Computed values

- NbSiC2 in No. 156, [11-20] axis strained uniaxially by -1%: PBEsol lattice parameter a 3.202 Å, unit cell dimension c 21.79 Å, mass density 5.011 g/cm3, mean distance to the closest neighbouring atom 1.961 Å, shortest C–X distance (X in the first shell) 1.892 Å, longest C bond length in the first coordination shell 2.163 Å
- Pb2BiTaO6 in P4/mmm, at 6 GPa: PBE lattice parameter a 4.206 Å, unit cell dimension c 8.443 Å, mass density 10.01 g/cm3, mean distance to the closest neighbouring atom 2.221 Å, shortest Bi–X distance (X in the first shell) 2.103 Å, longest Bi bond length in the first coordination shell 2.291 Å
- Sr6Li2SbAsO12 in No. 148: r²SCAN lattice parameter a 9.662 Å, unit cell dimension c 11.07 Å, mass density 5.169 g/cm3, mean distance to the closest neighbouring atom 2.092 Å, shortest As–X distance (X in the first shell) 1.871 Å, longest As bond length in the first coordination shell 1.871 Å
- ordered Cd0.6Hg0.4Se in No. 119, -2.4% isotropic strain within the (110) plane: PBEsol lattice parameter a 4.362 Å, unit cell dimension c 29.64 Å, mass density 6.685 g/cm3, mean distance to the closest neighbouring atom 2.633 Å, shortest Se–X distance (X in the first shell) 2.628 Å, longest Se bond length in the first coordination shell 2.649 Å
- AlGaO3 in R-3, -1.5% biaxial strain in the (0001) plane: PBEsol lattice parameter a 4.813 Å, unit cell dimension c 13.39 Å, mass density 5.368 g/cm3, mean distance to the closest neighbouring atom 1.867 Å, shortest Al–X distance (X in the first shell) 1.859 Å, longest Al bond length in the first coordination shell 1.947 Å
- SnCdSSe in No. 123, at 1 GPa: PBE lattice parameter a 4.096 Å, unit cell dimension c 5.663 Å, mass density 5.979 g/cm3, mean distance to the closest neighbouring atom 2.832 Å, shortest Sn–X distance (X in the first shell) 2.832 Å, longest Sn bond length in the first coordination shell 2.897 Å
- TiSi6C7 in R3m, +1.5% uniaxial strain along [0001]: PBEsol lattice parameter a 3.098 Å, unit cell dimension c 54.64 Å, mass density 3.295 g/cm3, mean distance to the closest neighbouring atom 1.903 Å, shortest C–X distance (X in the first shell) 1.891 Å, longest C bond length in the first coordination shell 2.084 Å
- h-Al2Ti: PBE lattice parameter a 3.931 Å, lattice parameter b 12.15 Å, unit cell dimension c 4.007 Å, mass density 3.535 g/cm3, mean distance to the closest neighbouring atom 2.731 Å, shortest Al–X distance (X in the first shell) 2.716 Å [lab value: a = 3.959, b = 12.094 Å (diffraction, on the paper's own axes); Al2Ti (I41/amd): density = 3.512 g/cm³ (X-ray density)]